Simulation summary

According to r2SCAN+D4, HP-bismuth oxide (+0.8% isotropic strain within the (0001) plane) has an average high-frequency dielectric constant of 6.271, a long-wavelength index of refraction (isotropic average) of 2.504 and a birefringence (n_e − n_o) of 0.046. As measured, unstrained Bi2O3 (monoclinic, P21/c) has a refractive index of 2.45 (at 589 nm, only one index listed).
According to r²SCAN, Ag2CdGeSe2Te2 (C2) (remark: doubtful: the gap is so narrow that the bands may be inverted) has a CBM effective mass of 0.05 mₑ.
According to GGA-PBEsol, Nb3WSn2 (Amm2) has a density of electronic states g(E) within roughly 0.2 eV on either side of the Fermi level of 0.534 states/eV per atom, a G_VRH of 86.98 GPa, a polycrystalline Young's modulus (Hill) of 224.5 GPa, an isotropic Poisson ratio (VRH) of 0.290, a speed of sound (longitudinal, polycrystalline) of 5.263 km s⁻¹ and a polycrystalline shear wave velocity of 2.861 km s⁻¹.
According to r²SCAN, CuAlSnS4 (I-4) (remark: without LO-TO splitting) has a maximum zone-center phonon frequency (no LO-TO splitting) of 430 1/cm.
At the GGA-PBEsol level, Sr2MgB2O6 (C2/m) shows an atomic volume of 11.2 Å^3/atom. When it is measured, the volume is 11.35 Å³/atom (113 K, diffraction).
According to PET-OMat-S (machine-learned potential), Ta₄Nb₃V (P4/mmm) has a G_VRH of 19.32 GPa, a polycrystalline Young's modulus (Hill) of 55.93 GPa, a C11 of 225.2 GPa, a C12 of 152.1 GPa, a C13 of 153.6 GPa and a C33 of 228.2 GPa.
According to r²SCAN, hexagonal tungsten disilicide (P6₂22) (-1% isotropic strain within the (10-10) plane) has a strain energy of 4.660 meV/atom and a ⟨σ_∥⟩ (tension positive) of -5.688 GPa.
According to r²SCAN, Sr₄Zr₃PbO₁₂ (P-1) has a formation energy per atom of -3.18 eV/atom.
According to CHGNet 0.3.0 (machine-learned potential), Ba₂Bi₂O₂S₃ (C2/m) (-0.75% isotropic strain within the (100) plane) has an atomic volume of 25.2 Å^3/atom.
According to GGA-PBEsol, LuAgSSe (R-3m) has a formation energy per atom of -1.18 eV/atom.
According to HSE, ordered CsSbS₀.₅Se₁.₅ (P1) has an atomic volume of 41.1 Å^3/atom.
At the DFT-LDA level, MgCd₂S₃ (I-4m2) (under uniaxial strain of +1% in the [001] direction) shows an atomic volume of 23.1 Å^3/atom.
At the DFT-LDA level, In₂GaBSb₂P₂ (Pmm2) shows an atomic volume of 23.4 Å^3/atom.
According to GGA-PBEsol, Lu₃Sb₂S (P-3m1) has a ρ_0λ within the basal plane of 21.26 10⁻¹⁶ Ω m², a c-axis resistivity scaling figure of merit (ρ_0λ) of 46.35 10⁻¹⁶ Ω m², an isotropic Poisson ratio (VRH) of 0.248, a speed of sound (longitudinal, polycrystalline) of 3.886 km s⁻¹, a polycrystalline shear wave velocity of 2.250 km s⁻¹ and a Debye temperature from elastic wave velocities of 257.5 K.
According to HSE, Zn5TeSe4 (Immm) has a calculated band gap of 0.00 eV.
According to r²SCAN, AgPN₂ (I-42d) (remark: without LO-TO splitting) has a maximum zone-center phonon frequency (no LO-TO splitting) of 1099 1/cm.
At the vdW-DF3-opt1 level, GePb₂Te₃ (P-3m1) shows a lowest optical phonon frequency at Γ (imaginary shown as negative) of -25.96 1/cm.
At the r²SCAN level, platinum (+0.75% isotropic strain within the (111) plane) shows an atomic volume of 15.4 Å^3/atom. Experimentally, unstrained Pt (Fm-3m) has a volume of 15.09 Å³/atom (diffraction).
According to r²SCAN, NaAgGa₂Te₄ (I-4) (-0.75% isotropic strain within the (001) plane) has a strain energy of 0.336 meV/atom and a ⟨σ_∥⟩ (tension positive) of -0.226 GPa.
At the GGA-PBEsol level, MoSi₂C₃ (I-4m2) shows a density of electronic states g(E) within roughly 0.2 eV on either side of the Fermi level of 0.498 states/eV per atom, a G_VRH of 85.97 GPa, a polycrystalline Young's modulus (Hill) of 228.1 GPa, a C11 of 371.5 GPa, a C12 of 98.85 GPa and a C13 of 167.8 GPa.
According to HISS, NbRuIrCo (Pmmm) has a density of electronic states g(E) within roughly 0.2 eV on either side of the Fermi level of 0.409 states/eV per atom, an average electron speed at the Fermi level of 6.566 10⁵ m/s, a G_VRH of 188.3 GPa, a polycrystalline Young's modulus (Hill) of 472.1 GPa, an isotropic Poisson ratio (VRH) of 0.254 and a speed of sound (longitudinal, polycrystalline) of 6.434 km s⁻¹.
According to AM05, L12 TiPd3 (Pm-3m) (+3% uniaxial strain along [111]) has an atomic volume of 14.6 Å^3/atom. Experiment gives unstrained TiPd3 (Pm-3m) a volume of 13.94 Å³/atom (diffraction).
According to v2-sregTM, Fe3GaAl2 (P4/mmm) (-2.4% biaxial strain in the (001) plane) has a magnetization M of 0.35 μB/atom.
According to r2SCAN+D3(BJ), Hf₂SnSSe₅ (Cm) has a formation energy per atom of -1.17 eV/atom.
According to GGA-PBEsol, SnGe3S8 (C2) has a calculated band gap of 2.04 eV.
According to r²SCAN, NbAgNi₄ (F-43m) has a K_0 of 215 GPa.
At the sX-LDA level, CuGeF₆ (P-1) shows a calculated band gap of 7.62 eV.
According to HSE12+SOC, LiAlPb₂O₆ (R3) has a calculated band gap of 2.45 eV.
According to r²SCAN, InB₄NAs₄ (R3m) (+1.2% isotropic strain within the (10-10) plane) has a unit cell dimension c of 42.67 Å, a mass density of 5.414 g/cm^3, an average distance from each atom to its closest neighbor of 1.985 Å, a shortest B nearest-neighbour distance of 1.548 Å, a largest B–ligand distance in the first coordination shell of 2.103 Å and a (10-10) out-of-plane strain of -0.417 %.
At the r2SCAN-L level, Co₂HfV (P4/mmm) shows an atomic volume of 14.1 Å^3/atom.
According to PET-MAD-S 1.6+D3(BJ) (machine-learned potential), LaH2I (R-3m) (+4.5% shear strain between [11-20] and [1-100]) has a lowest optical phonon frequency at Γ (imaginary shown as negative) of 33.62 1/cm.
At the r²SCAN level, Hf3Rh6ZnGa2 (Immm) shows a calculated band gap of 0.00 eV.